Calculated properties

tetragonal YOCl (P4/nmm)
functional: HSE06
calculated smallest direct gap: 6.531 eV

ordered Hf0.5Zr0.5O2 (No. 65)
functional: PBE0@PBE
calculated smallest direct gap: 6.404 eV

antifluorite K2Te
functional: PBEsol0
calculated smallest direct gap: 3.832 eV

w-BN (P63mc), -1% biaxial strain in the (10-10) plane
functional: GW (G₀W₀@PBE)
calculated smallest direct gap: 10.27 eV
expt.: BN (hexagonal (layered), P63/mmc): smallest direct gap 6.42 eV (film, 300 K, photocurrent excitation spectroscopy)